AlBN2 (P-6m2, No. 187) | r2SCAN | computed smallest direct gap 2.568 eV
anatase TiO2 | HSEsol | computed smallest direct gap 3.862 eV; vs measured: smallest direct gap = 3.5 eV (anatase)
MoWSe2Te2 (Cm, No. 8), +2.4% uniaxial strain parallel to [010] | HSE06@PBE | computed smallest direct gap 1.449 eV
rhombohedral Bi2Se3 (R-3m, No. 166) | HSE06@PBE | computed smallest direct gap 0.517 eV; vs measured: band gap = 0.35 eV (rhombohedral alpha)
thortveitite-type Cd2As2O7 (C2/m, No. 12), ε_biax = +1.5% in the (001) plane | LDA | computed smallest direct gap 1.700 eV
beta-Mg3As2 | PBEsol | computed smallest direct gap 0.910 eV; vs measured: Mg3As2 (cubic, Ia-3): band gap = 2.6 eV
ZnNaF3 (Pnma, No. 62) | PBEsol | computed smallest direct gap 3.680 eV
ordered AlP0.25Sb0.75 (Amm2, No. 38) | HSE06 | computed smallest direct gap 0.983 eV
NaInRbKCl6 (F-43m, No. 216), at the lattice parameters of KRbInCuCl6 | PBEsol+D3 | computed smallest direct gap 3.199 eV
Zr2WMoS8 (Pm), +2% biaxial strain in the (001) plane | GFN1-xTB (tight binding) (remark: doubtful: it relaxed to a cell whose proportions differ from the given one's by over 8%) | computed smallest direct gap 0.259 eV
GeHf2O6 (C2, No. 5) | HSE06@PBE | computed smallest direct gap 6.118 eV
ordered Sn0.1Si0.4Ge0.5 (I-4m2, No. 119), ε_biax = +1.5% in the (001) plane | GFN1-xTB (tight binding) | computed smallest direct gap 0.204 eV
TiZrHf2O8 (P2, No. 3) | HSE06 | computed smallest direct gap 4.513 eV
AlY3N4 (Pm, No. 6) | r2SCAN | computed smallest direct gap 2.209 eV
In3AlGa2N6 (P31m), -1.5% uniaxial strain along [0001] | PBEsol | computed smallest direct gap 0.655 eV
Cu3LiO2 (R-3m, No. 166), under 2.5 GPa | PBE+D3(BJ) | computed smallest direct gap 1.298 eV
Ga3PAs2 (P63mc) | PBE0@PBE | computed smallest direct gap 2.229 eV
Mg3Se2Te (P3m1, No. 156) | HSE06 | computed smallest direct gap 2.559 eV
ZnCdMg4O6 (P2/m, No. 10), under 12 GPa | HSE06@PBE | computed smallest direct gap 4.660 eV
zinc blende GaN | GW (G0W0@LDA) | computed smallest direct gap 3.068 eV; vs measured: band gap = 3.23 eV (cubic, 300 K)
ordered W0.5Mo0.5O3 (P21/m, No. 11) | GLLB-SC | computed smallest direct gap 3.526 eV
CuAgI2, freestanding sheet | PBE+D3(BJ) | computed smallest direct gap 1.727 eV
TiBaO3 (Amm2, No. 38), +1.5% uniaxial strain parallel to [001] | HSE06 | computed smallest direct gap 4.079 eV; vs measured: unstrained TiBaO3 (P4mm): smallest direct gap = 3.05 eV (298 K, optical absorption)
NaNbS2 (P63/mmc), -1.5% biaxial strain in the (0001) plane | PBE | computed smallest direct gap 1.387 eV